DFT results

Within DFT-HSE06, MgRhPdGa (space group F-43m) is found to have a DOS within ~0.2 eV of E_F of 0.297 states/eV per atom and a ⟨v_F⟩ of 6.762 10⁵ m/s. MgTiRhTl (space group F-43m, no. 216) was studied in DFT (LDA), where its hole conductivity effective mass (directional harmonic mean) equals 0.852 m_e, its Voigt–Reuss–Hill shear modulus equals 21.15 GPa, its Hill Young's modulus E_H equals 60.40 GPa, its elastic constant C11 equals 145.0 GPa and its elastic constant C12 equals 136.8 GPa. CsRbK2Se2 (space group P4mm, no. 99) was studied in PET-MAD-S 1.6 (machine-learned potential) (remark: without LO-TO splitting), where its ω_max(Γ) equals 154 cm-1. Within PBEsol+SOC, Ca2DyS3 (space group P-3m1) is found to have a calculated electronic band gap of 0.00 eV. W3Mo5 (space group P4mm) (on the lattice of Ta3Mo5) was studied in LAK (remark: doubtful), where its DOS within ~0.2 eV of E_F equals 0.454 states/eV per atom. Within DFT-r2SCAN, Y2AlSi2 (space group Immm, no. 71) ((001) in-plane biaxial strain of +1%) is found to have a longest Si–X distance (X = first-shell neighbor) of 2.654 Å and an ε_zz (z normal to the (001) plane) of -0.557 %. Within DFT (LDA), Ag3Sb (space group Pmmn, no. 59) is found to have a volume of 18.3 Å³/atom. Measurements on it find a volume of 19.03 Å³/atom (diffraction). Within DFT-r2SCAN, Cu3Sc3SiSe8 (space group P-4) (-3.6% biaxial strain in the (001) plane, other dimensions held) is found to have an elastic strain energy of 21.79 meV per atom and a mean in-plane stress (negative in compression) of -4.241 GPa. Within DFT-PBEsol, TaNbPt (space group Fmmm, no. 69) is found to have a room-temperature resistivity of 45.9 μΩ-cm. CaF2-type PtAl2 (+1.2% uniaxial deformation along [111]) was studied in TPSS, where its DOS within ~0.2 eV of E_F equals 0.393 states/eV per atom, its ⟨v_F⟩ equals 9.986 10⁵ m/s, its elastic strain energy equals 1.044 meV per atom and its longitudinal stress in uniaxial tension (+) or compression (−) equals 1.569 GPa. HfTiSe4 (space group Pmn21) was studied in MACE-MPA-0 (machine-learned potential), where its E_f equals -1.05 eV per atom. CaYC4 (space group Cmmm, no. 65) (+2% uniaxial deformation along [001]) was studied in DFT-r2SCAN, where its volume equals 14.8 Å³/atom.